{"formula": "Mg2GaPN4", "sg": "Pmn2_1", "case": "electrons in the conduction band", "xc": "r2SCAN + SOC", "Seebeck coefficient α for a doping density of 1e+18/cm³ at 600 K [μV K⁻¹]": -444, "Seebeck coefficient α for a doping density of 1e+19/cm³ at 600 K [μV K⁻¹]": -251, "Seebeck coefficient α for a doping density of 1e+20/cm³ at 600 K [μV K⁻¹]": -93}
{"formula": "BaAg2SnTeS3", "sg": "P1", "case": "holes", "xc": "r2SCAN + SOC", "remark": "The undoped crystal's own electrons and holes change the coefficient by 10 μV/K or more up to 10¹⁸ per cm³ at 900 K, and the second set's often at heavier doping and lower temperature too. Those values hang on the gap, and on giving electrons and holes the same relaxation time. r2SCAN usually makes a gap too narrow. HSE06 gives these bands a gap of 1.31 eV", "Seebeck coefficient α for a doping density of 1e+18/cm³ at 600 K [μV K⁻¹]": 498, "Seebeck coefficient α for a doping density of 1e+19/cm³ at 600 K [μV K⁻¹]": 302, "Seebeck coefficient α for a doping density of 1e+20/cm³ at 600 K [μV K⁻¹]": 129}
{"formula": "MnP4", "sg": "Cc", "xc": "r2SCAN", "temperature derivative of the conduction band minimum energy at room temperature without thermal expansion [meV/K]": -0.27, "conduction band edge shift due to zero-point motion in a fixed cell [meV]": -79, "CBM renormalization at room temperature without thermal expansion [meV]": -122}
{"formula": "MoTe2 (molybdenum ditelluride)", "sg": "P-6m2", "xc": "r2SCAN+rVV10", "enthalpy of formation [eV per atom]": -0.30, "observed": "MoTe2 (P21/m): formation enthalpy = -84 kJ/mol (powder, 298.15 K, quoted from O'Hare and Hope)"}
{"formula": "Zn2SnSiAs4", "sg": "I-42m", "case": "electrons", "xc": "HSE06 + SOC", "Seebeck coefficient α for a doping density of 1e+18/cm³ at 900 K [μV K⁻¹]": -419, "Seebeck coefficient α for a doping density of 1e+19/cm³ at 900 K [μV K⁻¹]": -310, "Seebeck coefficient α for a doping density of 1e+20/cm³ at 900 K [μV K⁻¹]": -145}
{"formula": "Ti3W(PO4)6", "sg": "R3", "xc": "r2SCAN", "phonon free energy at 50 K [meV/atom]": 95, "phonon free energy at 100 K [meV/atom]": 93, "phonon free energy at 200 K [meV/atom]": 86, "phonon free energy at 298 K [meV/atom]": 73, "phonon free energy at 600 K [meV/atom]": 2, "phonon free energy at 1000 K [meV/atom]": -143}
{"formula": "MgBe2As2", "sg": "P-3m1", "case": "p-type conduction", "xc": "r2SCAN + SOC", "remark": "The undoped crystal's own electrons and holes change the coefficient by 10 μV/K or more up to 10¹⁸ per cm³ at 900 K, and the second set's often at heavier doping and lower temperature too. Those values hang on the gap, and on giving electrons and holes the same relaxation time. r2SCAN usually makes a gap too narrow. HSE06 gives these bands a gap of 0.84 eV", "Seebeck coefficient α for a doping density of 1e+18/cm³ at 600 K [μV K⁻¹]": 516, "Seebeck coefficient α for a doping density of 1e+19/cm³ at 600 K [μV K⁻¹]": 324, "Seebeck coefficient α for a doping density of 1e+20/cm³ at 600 K [μV K⁻¹]": 167, "Seebeck coefficient α for a doping density of 1e+21/cm³ at 600 K [μV K⁻¹]": 64}
{"formula": "CaP", "sg": "P-62m", "xc": "r2SCAN", "one-dimensional rms displacement of Ca atoms at 0 K [Å]": 0.051, "one-dimensional rms displacement of P atoms at 0 K [Å]": 0.052}
{"formula": "GaAlN2", "sg": "Pmc21", "xc": "r2SCAN", "a-axis CTE at room temperature [ppm/°C]": 3.4, "α_b (300 K) [ppm/°C]": 3.6, "coefficient of thermal expansion (CTE) in the c direction at room temperature [ppm/°C]": 3.2}
{"formula": "Hf5Ga2C3", "sg": "R-3m", "xc": "r2SCAN", "frequency-pressure slope of the highest phonon mode [cm-1/GPa]": 3.8, "Grüneisen parameter γ_i of the highest-wavenumber mode": 0.98, "minimum mode Grüneisen parameter for frequencies at or above 50 cm-1": 0.95, "B_0 [GPa]": 160}
{"formula": "orthorhombic ruthenium ditelluride", "xc": "r2SCAN", "one-dimensional rms displacement of Ru atoms at 298 K [Å]": 0.058, "one-dimensional rms displacement of Te atoms at 298 K [Å]": 0.062}
{"formula": "orthorhombic divanadium carbide", "xc": "r2SCAN", "ħΩ_p [eV]": 2.5, "v_F,rms [×10⁶ m/s]": 0.24, "D(E_F) including both spins [per eV per atom]": 0.46, "electron–phonon coupling constant λ": 0.31, "transport e-ph coupling strength (λ_tr)": 0.31, "median phonon energy weighted by α_tr²F(ω)/ω [meV]": 29}
{"formula": "Cu2InAlSe2S2", "sg": "P1", "xc": "r2SCAN", "wavenumber ν̃ of the most intense IR line [1/cm]": 419, "maximum IR mode intensity [km/mol]": 477, "infrared intensity sum [km/mol]": 1952, "highest longitudinal-optic (LO) polar mode frequency [1/cm]": 443}
{"formula": "Rb2KHgF6", "sg": "P-1", "xc": "r2SCAN", "local magnetic moment on Hg [Bohr magnetons]": 0.35}
{"formula": "SrSiN2", "sg": "P21/c", "xc": "r2SCAN", "position of the strongest Raman peak [1/cm]": 299, "area fraction of the most intense Raman line in per cent": 14, "scattering efficiency of the strongest Raman-active phonon [×10⁻⁹ per cm per sr]": 40, "total Raman efficiency S_tot [×10⁻⁹ per cm per sr]": 280, "mean ε_∞": 4.43}
{"formula": "Ba2PN3", "sg": "P-1", "xc": "r2SCAN", "√⟨u_a²⟩ of Ba at 298 K [Å]": 0.104, "√⟨u_b²⟩ of Ba at 298 K [Å]": 0.096, "square root of the c-axis mean-square displacement (MSD) of Ba at 298 K [Å]": 0.095, "√⟨u_a²⟩ of P at 298 K [Å]": 0.080, "√⟨u_b²⟩ of P at 298 K [Å]": 0.079, "square root of the c-axis mean-square displacement (MSD) of P at 298 K [Å]": 0.070}